We ran r²SCAN+rVV10 on Fe2Ni2Al [R-3m] and found that its magnetic moment per atom is 1.3 μB per atom. When MnAu2 [I4/mmm] is calculated with r²SCAN+SOC, the magnetic moment per atom is 1.4 μB per atom. As measured, it has a saturation moment per atom of 1.16 μB (in a saturating field, field-induced ferromagnetic state, above 20 kOe). We ran r²SCAN+rVV10 on Na2AuCoO4 [Cm] (-0.75% biaxial strain in the (100) plane) and found that its magnetic moment per atom is 0.0 μB per atom. When MnCo2Sn [Fm-3m] is calculated with LDA, the magnetic moment per atom is 1.3 μB per atom. Experimentally, MnCo2Sn (Fm-3m) has a saturation moment per atom of 1.225 μB (polycrystal, 4.2 K, magnetisation at 70 kOe). When Ca2VI6 [P-31m] is calculated with vdW-DF2, the magnetic moment per atom is 0.3 μB per atom. When FeTe5 [C2/m] is calculated with HSE06 (remark: doubtful), the magnetic moment per atom is 0.0 μB per atom. We ran HSE06 on copper metavanadate [P-1] (-1% uniaxial strain along [001]) and found that its magnetic moment per atom is 0.1 μB per atom. We ran PBEsol on MnNi3Ga2 [P-3m1] (-1.5% biaxial strain in the (0001) plane) and found that its magnetic moment per atom is 0.6 μB per atom.